Crystal; Symmetry; System; Method; Remark; Result; experiment
orthorhombic AsBiCa2Cd; Cmc21, #36; -; PBEsol; doubtful: the gap is so narrow that the bands may be crossed or inverted; calculated smallest direct gap 0.247 eV; -
tetragonal CuIn3Sb2Te2; P-4m2, #115; -; SG4; -; volume 32.0 Å³/atom; -
monoclinic CrFe3Li4O8; P2/m, #10; -1.6% isotropic strain within the (001) plane; PBEsol; doubtful; volume 7.9 Å³/atom; -
Au5Ag4Sn; P3m1; -; LDA; doubtful: it includes the strain energy of another functional's geometry; formation energy 0.23 eV/atom; -
tetragonal CoPtTi4; P4/mmm, #123; -; MACE-MPA-0 (machine-learned potential); -; "shear modulus (Hill average) 49.68 GPa; Young's modulus (Hill average) 136.1 GPa; elastic constant C11 234.2 GPa; elastic constant C12 128.6 GPa; elastic constant C13 152.6 GPa; elastic constant C33 225.2 GPa"; -
monoclinic BaO8V3; P21/m, #11; -; r2SCAN; -; net magnetic moment 0.08 μB/atom; -
rhombohedral AgTi4; R-3m, #166; -; MACE-MPA-0 (machine-learned potential); -; "elastic constant C11 164.8 GPa; elastic constant C12 87.05 GPa; elastic constant C13 71.48 GPa; elastic constant C33 186.8 GPa; elastic constant C44 18.78 GPa"; -
InGa6N4As3; R3m; +1% biaxial strain in the (0001) plane; rev-vdW-DF2; -; density of states within about 0.4 eV of the Fermi level 0.108 states/eV per atom; -
CsSn2Br5; I4/mcm; -; r2SCAN; -; "lattice constant a 8.566 Å; lattice constant c 15.64 Å; density 4.456 g/cm³; mean distance to the nearest neighbour 2.904 Å; shortest distance from Br to its first shell of neighbours 2.727 Å; longest distance from Br to its first shell of neighbours 3.124 Å"; a = 8.504, c = 15.299 Å (powder, 295 K, synchrotron XRD)
triclinic AuBa4Cu2; P1, #1; P1 site ordering; SevenNet-l3i5 (machine-learned potential); -; volume 43.9 Å³/atom; -
monoclinic HfMo2N4V; Cm, #8; -; PBEsol+DMFT; -; mass enhancement of the quasiparticles 1.297; -
high-temperature hexagonal barium monoaluminate; -; -2.4% isotropic strain within the (0001) plane; optPBE-vdW; doubtful; hole mass (harmonic mean over directions) 1.972 m_e; -
monoclinic Si4Ti3V2; P21/c, #14; +0.75% isotropic strain within the (001) plane; r2SCAN; -; "lattice constant a 6.619 Å; lattice constant b 6.644 Å; lattice constant c 6.310 Å; density 4.544 g/cm³; mean distance to the nearest neighbour 2.465 Å; shortest distance from V to its first shell of neighbours 2.560 Å"; -
In3Te; Imm2; -; r2SCAN; -; volume 29.7 Å³/atom; -
Pb4Fe3O8Cl; P4/mmm; at 6 GPa; r2SCAN; -; calculated band gap 0.00 eV; -
tetragonal Pd7W; I4/mmm, #139; -; r2SCAN; -; density of states within about 0.2 eV of the Fermi level 0.697 states/eV per atom; -
Ca2In3GaB4O14; R3; -; r2SCAN; -; calculated band gap 3.29 eV; -
monoclinic bismuth trisulfide; P21/m, #11; -; PBEsol; -; "hole mass (harmonic mean over directions) 0.660 m_e; median energy of the optical transitions 3.192 eV"; -
orthorhombic Cd2MgTe3; C222, #21; C222 ordering, 13% unlike pairs; WC; -; calculated band gap 0.56 eV; -
UReB3; P63/mmc; +0.8% uniaxial strain along [11-20]; HSE06; -; "energy relative to the unstrained cell 1.294 meV/atom; uniaxial stress, positive in tension 4.468 GPa"; -
orthorhombic Cu6Pt; Fmmm, #69; -; MACE-MPA-0 (machine-learned potential); -; volume 12.9 Å³/atom; -
tetragonal Al3CoMn2; P4/mmm, #123; +3% isotropic strain within the (001) plane; PBEsol; -; "density of states within about 0.2 eV of the Fermi level 0.674 states/eV per atom; spin polarisation near the Fermi level -58.56 %; largest spin moment on one atom 1.900 μB; magnetocrystalline anisotropy (positive for an easy axis) 0.089 meV/atom; magnetocrystalline anisotropy per volume (positive for an easy axis) 1.173 MJ/m³; orbital moment of the most magnetic element 0.040 μB"; -
Na3TeF; Pm-3m; +1.5% biaxial strain in the (001) plane; r2SCAN; -; mean electron effective mass 0.26 m_e; -
triclinic HfO2TiZr2; P1, #1; -; PBEsol; -; formation energy -1.81 eV/atom; -
tetragonal carbon disulphide; P42/mnm, #136; under 2 GPa pressure; HSE06+D3; -; calculated smallest direct gap 3.519 eV; -
orthorhombic ordered Ba0.25Ca0.75O; Cmmm, #65; -; r2SCAN; -; "shear modulus (Hill average) 60.66 GPa; Young's modulus (Hill average) 151.7 GPa; Poisson's ratio (Hill average) 0.250; longitudinal speed of sound in a polycrystal 6.554 km/s; transverse speed of sound in a polycrystal 3.784 km/s"; -
hexagonal Cu2Ga2HfZr; P-6m2, #187; -; r2SCAN; -; density of states within about 0.4 eV of the Fermi level 0.622 states/eV per atom; -
tetragonal ordered Hf0.5Ti0.5O2; P-4m2, #115; -; PBEsol; doubtful; hole mass (harmonic mean over directions) 1.134 m_e; -
trigonal AgF6Ru; P-31c, #163; -; PBEsol; -; bulk modulus 12 GPa; -
rhombohedral ordered Ge1.5Si1.5C2; R3m, #160; under 4 GPa pressure; r2SCAN; -; density of states within about 0.2 eV of the Fermi level 0.197 states/eV per atom; -
Pd5Ag4; I4/mmm; -; LDA; -; calculated band gap 0.00 eV; -
PtPdGeSi; P4mm; -; PBEsol; -; formation energy -0.51 eV/atom; -